Calculated properties

In experiments on CsPbBr3 (Pnma), the volume is 39.83 Å³/atom (diffraction). At the GGA-PBEsol level, CsPbBr3 (No. 167) shows a volume of 39.4 Å³/atom. According to r²SCAN, Ca3YSc2Pt6 (C2) has a volume of 21.1 Å³/atom. At the r²SCAN level, TiGeO4 (Cmmm) (+0.75% uniaxial strain along [001]) shows a volume of 10.0 Å³/atom. At the r²SCAN level, ordered Cd0.5Zn0.5O (No. 31) shows a volume of 13.7 Å³/atom. Measurements on HfO2 (P21/c) find a volume of 11.53 Å³/atom (diffraction). According to GGA-PBEsol, HfO2 (No. 62) (remark: doubtful: two programs disagree under PBEsol) has a volume of 11.5 Å³/atom. According to GGA-PBEsol, In5AlAs6 (No. 156) has a volume of 27.3 Å³/atom. When unstrained Pd (Fm-3m) is measured, the volume is 14.71 Å³/atom (diffraction). According to DFT-LDA, Pd (No. 225) (+3.6% uniaxial strain parallel to [110]) has a volume of 14.2 Å³/atom. At the vdW-DF3-opt2 level, HgAlSI (No. 156) shows a volume of 29.4 Å³/atom.